DFT results

Task: estimate the r2SCAN+rVV10 result for the (201) surface of Ag3NOF8 in P4/n.
Answer: surface energy 0.38 J/m²

Task: estimate the DFT-r2SCAN result for monoclinic TlCr3V2S8 in Cm.
Answer: magnetic moment 0.00 μB per atom

Q: What does r2SCAN+rVV10 give for orthorhombic Sn3Te2Se in Pnma?
A: The density is 6.24 g/cm³ and the cohesive energy is 3.35 eV/atom.

Task: estimate the r2SCAN+rVV10 result for La2RuN3 in Immm.
Answer: formation energy -1.17 eV per atom

Task: estimate the DFT-r2SCAN result for trigonal Ca4Sc2O5 in P-3m1.
Answer: largest atomic moment 0.08 μB, magnetisation 0.06 T and size of the spin polarisation at Fermi level 0.00 %

Q: What does DFT-r2SCAN give for Cs2GaAlSe4 in C2?
A: The volume is 34.9 Å³ per atom.

Q: What does r2SCANh give for orthorhombic CuTa3O8 in Pmma?
A: The calculated least direct gap is 2.08 eV, the calculated band gap with spin-orbit coupling is 1.99 eV, the density is 8.40 g/cm³ and the energy above competing phases is 64 meV/atom.

Q: What does DFT-r2SCAN give for tetragonal MnAg4 in I4/m?
A: The formation energy is 0.02 eV per atom.

Q: What does DFT-HSE06 give for monoclinic CuAl2GeSiAs5 in C2 (wavelength: 193)?
A: The refractive index at 193 nm on HSE06's bands is 1.79 and the birefringence at 193 nm on HSE06's bands is 0.048.

Q: What does r2SCANh give for orthorhombic Ga4Al2P4S3 in Pmn2_1?
A: The magnetic moment is 0.00 μB per atom.

Task: estimate the a Pourbaix diagram (r2SCAN, with tabulated energies of ions and oxides) result for Sr4TiTa3O12 in P4/mmm (pH: 7).
Answer: driving force to decompose in water at pH 7 and 1.23 V 0.47 eV per atom, share of its atoms other than O and H that dissolve or leave as gas at pH 7 and 1.23 V 41 % and volume of the solids with oxygen that it turns into at pH 7 and 1.23 V, over its own 0.7

Q: What does DFT-r2SCAN give for NbIr2B2 in C2/m?
A: The formation energy is -0.43 eV per atom.

Q: What does DFT-r2SCAN give for cubic KSrNi2H6 in Fm-3m?
A: The largest atomic moment is 0.76 μB, the magnetisation is 0.00 T, the size of the spin polarisation at Fermi level is 0.00 % and the lead of parallel spins over the best other order is -73 meV per magnetic atom.

Task: estimate the DFT-HSE06 result for V2SiO4 in Fd-3m (temperature: 300) (remark: without scattering by spins).
Answer: lattice thermal conductivity in its best direction at 300 K by the Boltzmann equation in HSE06 32.77 W/(m K), mean lattice thermal conductivity with one isotope of each element at 300 K by the Boltzmann equation in HSE06 32.83 W/(m K), lattice thermal conductivity along a at 300 K by the Boltzmann equation in HSE06 32.77 W/(m K), lattice thermal conductivity along b at 300 K by the Boltzmann equation in HSE06 32.77 W/(m K) and lattice thermal conductivity along c at 300 K by the Boltzmann equation in HSE06 32.77 W/(m K)

Q: What does DFT-HSE06 give for orthorhombic Zn2GaO2N in Cmc2_1?
A: The magnetic moment is 0.00 μB per atom.

Q: What does DFT-r2SCAN give for Hf2Ti2N5 in Cmcm?
A: The shear modulus is 158 GPa and the Young's modulus is 392 GPa.

Q: What does DFT-r2SCAN give for hexagonal Rh3Sn2Bi (20-23) in P6/mmm?
A: The work function is 4.52 eV.

Task: estimate the r2SCAN+rVV10 result for hexagonal Nd3ScBi5 in P6_3/mcm (remark: 4f levels left out).
Answer: calculated band gap 0.00 eV

Task: estimate the DFT-r2SCAN result for hexagonal LiAlB4 in P6/mmm.
Answer: density 2.47 g/cm³, energy above competing phases 60 meV/atom, cohesive energy 5.13 eV/atom and states at Fermi level 0.19 per eV per atom

Task: estimate the DFT-HSE06 result for monoclinic Cs2Zn3SnTe6 in C2/c.
Answer: calculated band gap 1.01 eV

Task: estimate the DFT-r2SCAN result for trigonal In2WO6 in P321.
Answer: volume 12.3 Å³ per atom

Q: What does r2SCAN+rVV10 give for tetragonal Sc3Te2Se (001) in I4/mmm?
A: The surface energy is 0.34 J/m².

Q: What does r2SCAN+rVV10 give for Dy5S7 in C2/m?
A: The formation energy is -2.43 eV per atom.

Q: What does r2SCAN+rVV10 give for trigonal Tl3ScSi2Te6 in P-31c?
A: The density is 6.06 g/cm³, the energy above competing phases is 11 meV/atom and the cohesive energy is 3.50 eV/atom.